Computed values

Task: estimate the r²SCAN result for Mg2GeO4 [Imma] (uniaxial strain ∥ [001]: +1%).
Answer: mean atomic volume 10 A^3/atom
In the lab, unstrained Mg2GeO4 (Fd-3m) shows a volume of 10.01 Å³/atom (diffraction).

Task: estimate the PET-OMAD-S (machine-learned potential) result for Ca2SrS3 [P-3m1] (remark: without LO-TO splitting).
Answer: highest-frequency Γ mode without LO–TO splitting 305 cm^-1